First-principles data

rhombohedral Zn$_2$Sc$_3$AlO$_8$ [R$\bar{3}$m] by PET-MAD-S 1.6 (machine-learned potential) → cell volume per atom 11.2 Å³/atom
β-Zn2V2O7 [C2/m], -3.6% uniaxial strain along [100] by LDA → cell volume per atom 11.5 Å³/atom [measured: unstrained Zn2V2O7 (C2/m): volume = 12.71 Å³/atom (diffraction)]
orthorhombic VZr$_2$NbSi$_4$ [Pmm2] by PBE → cell volume per atom 16.5 Å³/atom
orthorhombic WVN$_2$ [Pmm2] by PBEsol → cell volume per atom 9.3 Å³/atom
orthorhombic GeSiCSn [Pmm2], external pressure of 4.5 GPa by PET-OMAD-S (machine-learned potential) → cell volume per atom 17.3 Å³/atom
monoclinic TiW$_3$ [C2/m], under uniaxial strain of +1% in the [010] direction by PET-OMat-S (machine-learned potential) → cell volume per atom 16.2 Å³/atom
L10 NiPt [P4/mmm] by MACE-MPA-0 (machine-learned potential) → cell volume per atom 13.4 Å³/atom
B2 AlPd, under uniaxial strain of +1.6% in the [110] direction by PBE → cell volume per atom 14.7 Å³/atom